Simulation summary

At the PET-OMat-S (machine-learned potential) level, ordered Ge₀.₂Si₀.₈C (R3m) ((0001) in-plane biaxial strain of +1.5%) shows a strain energy Es of 7.956 meV per atom and a half-trace of the in-plane stress tensor (compression negative) of 7.600 GPa.

At the HSE06@PBE level, PbGeO₄ (Pmn2₁) (remark: doubtful: the step to a band edge, which was taken from another method's bands, may not hold here) shows a calculated energy band gap of 0.00 eV.

At the GGA-PBEsol level, TiV₃O₆ (R3) shows an E_form of -2.53 eV/atom.

According to r2SCAN+rVV10, SbFeO₃ (R3m) (+1.5% uniaxial deformation along [0001], cell otherwise fixed) has an electron effective mass m* of 2.88 m_0.

Experimentally, ZnO (P63mc) has a volume of 11.90 Å³/atom (298 K, diffraction). At the PET-MAD-S 1.6 (machine-learned potential) level, B3 ZnO shows a volume per atom of 11.8 A^3/atom.

According to RPBE, zinc-blende Si₀.₅Ge₀.₅ (remark: doubtful: it includes the strain energy of another functional's geometry) has an E_form of 0.04 eV/atom.

According to GGA-PBEsol, Ti₂NbVN₄ (Pmmm) ((001) in-plane biaxial strain of -3%) has an electronic density of states near the Fermi level (within about 0.2 eV) of 0.530 states/eV per atom, a strain energy Es of 33.25 meV per atom and a half-trace of the in-plane stress tensor (compression negative) of -19.24 GPa.

At the r2SCAN+rVV10 level, AuAg2PdIn (R3m) (-3.6% biaxial strain in the (0001) plane, other dimensions held) shows a calculated energy band gap of 0.00 eV.